Simulation summary

[r2SCAN] Fe7Pd5 [P4/mmm]: average volume per atom = 13 Å³ per atom
[r2SCAN] Cu2HgTe2 [P2_1/c]: average volume per atom = 25 Å³ per atom
[r2SCAN] Y2Al [Pnma]: average volume per atom = 27 Å³ per atom
[r2SCAN+U] Sr2AlWO6 [I4/mmm]: average volume per atom = 12 Å³ per atom
[PBE] Tl3Ag5Se4 [Pm]: average volume per atom = 26 Å³ per atom
[PBE] Ba3V2S8 [R-3m]: average volume per atom = 27 Å³ per atom
[r2SCAN] LiPdBe [P4/nmm]: average volume per atom = 13 Å³ per atom
[r2SCAN+U] BaSrMn2O6 [Fm-3m]: average volume per atom = 11 Å³ per atom
[PBE] KMnO4 [I4_1/a], without spin polarization: average volume per atom = 17 Å³ per atom; vs expt.: KMnO4 (Pnma): volume = 16.20 Å³/atom (diffraction)
[r2SCAN+rVV10] TlMgBrCl2 [P4/mbm]: average volume per atom = 25 Å³ per atom
[r2SCAN] Fe2PtGa [P4/mmm]: average volume per atom = 13 Å³ per atom
[r2SCAN] PtF4 [I4_1/a], without spin polarization: average volume per atom = 12 Å³ per atom; vs expt.: PtF4 (Fdd2): volume = 12.71 Å³/atom (293 K, diffraction)
[r2SCAN] BaAgO2 [P4/mmm]: average volume per atom = 17 Å³ per atom
[r2SCAN] LuMn5Bi6 [P-31m]: average volume per atom = 26 Å³ per atom
[r2SCAN] HoAl [Pbcm]: average volume per atom = 23 Å³ per atom
[r2SCAN] MgZrRu6B [F-43m]: average volume per atom = 14 Å³ per atom
[r2SCAN] SmFeO3 [R3c]: average volume per atom = 12 Å³ per atom; vs expt.: SmFeO3 (Pnma): volume = 11.64 Å³/atom (296 K, diffraction)
[r2SCAN0] BaCO3 [R3m]: average volume per atom = 15 Å³ per atom; vs expt.: BaCO3 (Pnma): volume = 15.22 Å³/atom (diffraction)
[optB86b-vdW] BaRhSi [P4/nmm]: average volume per atom = 27 Å³ per atom
[r2SCAN+U] MnPtF6 [Fm-3m]: average volume per atom = 16 Å³ per atom; vs expt.: MnPtF6 (R-3): volume = 13.30 Å³/atom (diffraction)
[r2SCAN] MgNiBi2 [Cmcm]: average volume per atom = 23 Å³ per atom
[r2SCAN] UMo2Ir9 [R-3m]: average volume per atom = 15 Å³ per atom
[r2SCAN+U+rVV10] Ni7O8 [Fm-3m]: average volume per atom = 9 Å³ per atom
[r2SCAN+D4] ZrCl2 [C2/m]: average volume per atom = 22 Å³ per atom; vs expt.: ZrCl2 (R3m): volume = 21.33 Å³/atom (diffraction)
[r2SCAN] olivine-type LiScSiO4: average volume per atom = 11 Å³ per atom; vs expt.: volume = 10.70 Å³/atom (diffraction)
[r2SCAN+rVV10] RuBi4I2 [I4/m]: average volume per atom = 34 Å³ per atom
[r2SCAN+rVV10] vacancy-ordered double perovskite Rb2PdBr6: average volume per atom = 31 Å³ per atom; vs expt.: volume = 27.94 Å³/atom (diffraction)
[r2SCAN+rVV10] Ge2H2O3 [Fd-3m]: average volume per atom = 12 Å³ per atom
[PBE] Ti5ON4 [I4/mmm]: average volume per atom = 10 Å³ per atom
[r2SCAN] Fe2TiSi [P4/mmm]: average volume per atom = 11 Å³ per atom
[PBE] Rb2Pt3S4 [Fmmm]: average volume per atom = 27 Å³ per atom; vs expt.: volume = 25.59 Å³/atom (diffraction)
[r2SCAN+U] Mg2Fe2O5 [Cmcm]: average volume per atom = 10 Å³ per atom